DFT results

1. Sr2HfTiO6 (I4/m): PBEsol (remark: doubtful) directionally averaged hole effective mass (harmonic mean) 1.842 m_0
2. CoPtGe8 (No. 21): r2SCAN density of states within about 0.2 eV of the Fermi energy 0.316 states/eV per atom
3. SiO2 (Ama2), at 4 GPa: r2SCAN directionally averaged hole effective mass (harmonic mean) 4.720 m_0
4. Cu5Zn4In (P4/mmm), +1.6% uniaxial strain along [110]: r²SCAN-L density of states within about 0.2 eV of the Fermi energy 0.233 states/eV per atom
5. Cu2CdHfSe4 (No. 42): r2SCAN V/N 24 Å³ per atom
6. BaCuPTe4 (No. 82): HSE06 computed bandgap energy 0.9 eV
7. UWB4 (Cmmm): BLYP (remark: doubtful) net spin moment 0.1 μB per atom
8. Ba2GaSnAs (No. 11): MACE-MPA-0 (machine-learned potential) bulk modulus 23 GPa
9. VMoPd8 (No. 83): PBEsol bulk modulus 225 GPa
10. C4H5BrClN3 (No. 2), 0.5 GPa: LDA m_e* 3.72 m_0
11. Sn4Ge5Si5 (No. 160), biaxial ε_∥ = +1%, (0001) plane: PBEsol V/N 25 Å³ per atom
12. SnAs4Se7 (P-3m1), +2.4% uniaxial strain along [11-20], other dimensions held: B1WC computed bandgap energy 0.6 eV
13. Na2CO3 (No. 194): PBEsol V/N 12 Å³ per atom [measured: Na2CO3 (C2/m): volume = 11.52 Å³/atom (diffraction)]
14. SrAu2GeS2Se2 (No. 18), P21212 ordered phase, 46% dissimilar pairs: HSE06 (remark: doubtful: the cells may differ in a second way, such as a distortion that only some of them made, so their differences needn't come from the stated change) energy difference ΔE with respect to the C2 ordered configuration -21.47 meV atom⁻¹
15. CaBi2TiO6 (No. 187): PBEsol (remark: doubtful: the gap is so narrow that the bands may be inverted) m_e* 0.86 m_0
16. YZrSbO6 (No. 163): r2SCAN formation energy -3.0 eV/atom
17. PtSSe (No. 156), +1% uniaxial strain parallel to [11-20]: optB88-vdW (remark: doubtful: the gap is so narrow that the bands may be crossed or inverted) computed bandgap energy 0.0 eV
18. K2PdBr3Cl (No. 38): PBEsol formation energy -1.3 eV/atom
19. Bi2PbO5 (Cmc21): HSE06 computed bandgap energy 1.9 eV
20. Ti3VAl2N2 (P-3m1): PBEsol density of states within about 0.4 eV of the Fermi energy 0.481 states/eV per atom
21. IrAl2 (No. 225): SCAN+rVV10 V/N 16 Å³ per atom
22. Fe2PdPtTe8 (C2/m): optB86b-vdW net spin moment 0.1 μB per atom
23. Mo2RhCu5 (Amm2): PBEsol density of states within about 0.2 eV of the Fermi energy 0.771 states/eV per atom
24. W2Ir3Pt3 (No. 187): SevenNet-l3i5 (machine-learned potential) Hill shear modulus 93.74 GPa, polycrystalline Young's modulus (Hill) 255.0 GPa, elastic stiffness coefficient c11 438.9 GPa, elastic stiffness coefficient c12 246.0 GPa, elastic stiffness coefficient c13 222.5 GPa, elastic stiffness coefficient c33 475.3 GPa
25. ZnS (No. 156), biaxial ε_∥ = -0.8%, (11-20) plane: r2SCAN cell length a 3.793 Å, cell length c 30.87 Å, crystallographic density D_x 4.178 g cm⁻³, mean NN distance 2.322 Å, distance from sulfur to the closest atom in its first coordination shell 2.320 Å, longest center-to-vertex distance in the S coordination polyhedron 2.330 Å [measured: unstrained ZnS (β, hexagonal 6mm, P63mc): density = 4.1 g/cm³ (single crystal)]
26. Co2Sn3 (No. 12): PET-OMat-S (machine-learned potential) softest optical mode frequency at q = 0 (negative if unstable) 34.56 cm⁻¹
27. Sr3V2O8 (No. 12): HSE06 computed lowest direct band-gap energy E_dir 5.553 eV [measured: Sr3V2O8 (R-3m): band gap = 3.75 eV (powder, UV-vis diffuse reflectance)]
28. In4NAs3 (No. 156), +1% uniaxial strain parallel to [0001]: r2SCAN cell length a 4.116 Å, cell length c 13.72 Å, crystallographic density D_x 5.760 g cm⁻³, mean NN distance 2.464 Å, distance from nitrogen to the closest atom in its first coordination shell 2.170 Å, longest center-to-vertex distance in the N coordination polyhedron 2.430 Å
29. TiNiGe (No. 189), biaxial ε_∥ = +0.8%, (10-10) plane: revTPSS computed bandgap energy 0.0 eV
30. CsHgTlCl6 (No. 149): BLYP bulk modulus 11 GPa
31. Pt3Ag5 (No. 65): PET-MAD-S 1.6 (machine-learned potential) V/N 16 Å³ per atom
32. La2MnAlSe6 (No. 225): HSE06 computed bandgap energy 0.0 eV